Q: What does r²SCAN give for Ag3F8 (P-1)?
A: The maximum local magnetic moment is 0.52 μ_B, the magnetisation μ<sub>0M</sub> is 0.00 T and the energy advantage of parallel spin alignment over the best alternative arrangement is -3 meV per magnetic atom.

Q: What does r2SCAN+U+rVV10 give for Be2CrF6 (P21/c)?
A: The V/N is 12.0 Å³/atom.

Task: estimate the HSE06 result for NiGaO(AsO<sub>4</sub>) (No. 15).
Answer: maximum local magnetic moment 1.72 μ_B, magnetisation μ<sub>0M</sub> 0.00 T and energy advantage of parallel spin alignment over the best alternative arrangement -1 meV per magnetic atom

Task: estimate the HSE06 result for BaFe<sub>2</sub>Se<sub>4</sub> (No. 87).
Answer: maximum local magnetic moment 3.63 μ_B and magnetisation μ<sub>0M</sub> 0.00 T
In experiments on BaFe2Se4 (I4/m), the ordered moment is 2.09 μB (for Fe, at 2 K, by neutron diffraction, on a powder).

Q: What does r2SCAN+U give for BeMn2O4 (Pnma)?
A: The energy relative to competing phases is 31 meV atom⁻¹.

Q: What does r2SCAN+U+rVV10 fit to orders give for K<sub>2</sub>NiMnCl<sub>6</sub> (No. 127) (transition: Néel)?
A: The θ<sub>CW</sub> (fit to energies of magnetic configurations) is -239 K, the magnon bandwidth from energy mapping is 131 meV and the magnon velocity v<sub>m</sub> by energy-mapping analysis is 14.3 km s⁻¹.

Q: What does PBE give for Mg<sub>2</sub>Pt<sub>2</sub>Sn (No. 164)?
A: The V/N is 19.7 Å³/atom.

Q: What does r²SCAN give for KBaIr<sub>2</sub>Ge<sub>6</sub> (No. 38)?
A: The total magnetic moment per atom is 0.00 μB per atom.